Simulation summary

Cl8Nb4O5 (P2, No. 3) by r2SCAN+rVV10 → calculated VBM–CBM gap 0.9 eV
zinc fluorogermanate (ZnGeF6) (Pnn2, No. 34) by HSE → calculated VBM–CBM gap 7.5 eV
rubidium fluoride (RbF) (I4_1md, No. 109) by HSE → calculated VBM–CBM gap 7.7 eV; vs measured: RbF (rock salt, Fm-3m): band gap 10.3 eV (mostly low-temperature values)
F6InNaTl2 (Fm-3m, No. 225) by DD-RSH-CAM with spin-orbit coupling → calculated VBM–CBM gap 7.0 eV
As4Ce2Cu (I-4m2, No. 119) by GGA-PBE → calculated VBM–CBM gap 0.0 eV
CuF8Pb (C2/m, No. 12) by HSE → calculated VBM–CBM gap 2.1 eV
lithium metaarsenate (LiAsO3) (R3c, No. 161), spin polarisation off by HSE → calculated VBM–CBM gap 3.5 eV
Ag2AsS2 (C2/m) by HSE → calculated VBM–CBM gap 1.9 eV
LaTeCl (P4/nmm) by HSE → calculated VBM–CBM gap 1.2 eV
BeGeLi2O4 (C222_1, No. 20) by HSE → calculated VBM–CBM gap 6.4 eV
Ca2Ir3Si (P63/mmc) by r²SCAN → calculated VBM–CBM gap 0.0 eV
HfO3Zn (R3c, No. 161) by HSE → calculated VBM–CBM gap 5.3 eV
Cd2Mg3Ru2Sc5 (F-43m, No. 216), spin polarisation off by r²SCAN → calculated VBM–CBM gap 0.0 eV
gallium(III) phosphate (GaPO4) (C2, No. 5) by GGA-PBE → calculated VBM–CBM gap 3.7 eV; vs measured: GaPO4 (P3121): band gap 7.1 eV
Cs4Ge3Br12 (R-3m) by HSE → calculated VBM–CBM gap 1.0 eV
BeF5Fe (C2/c, No. 15) by r2SCAN+U → calculated VBM–CBM gap 4.1 eV
AlO6PSn2 (P-31c, No. 163), start: r²SCAN by GW (G0W0@r2SCAN) → calculated VBM–CBM gap 2.7 eV
Ge2O6Si (Pmc2_1, No. 26) by HSE → calculated VBM–CBM gap 4.5 eV
BaI5Na4 (P4/nmm, No. 129) by r²SCAN → calculated VBM–CBM gap 0.4 eV
MoOs2Zn (Fm-3m), no spin by GGA-PBE → calculated VBM–CBM gap 0.0 eV
Au2SnBr8 (C2/m) by HSE → calculated VBM–CBM gap 1.1 eV
magnesium metaborate (MgB2O4) (C2/c, No. 15) by HSE → calculated VBM–CBM gap 7.0 eV
AlScSi (Cmmm, No. 65) by r²SCAN → calculated VBM–CBM gap 0.0 eV
La2N5WY (Fmmm, No. 69) by r2SCAN+rVV10 → calculated VBM–CBM gap 0.7 eV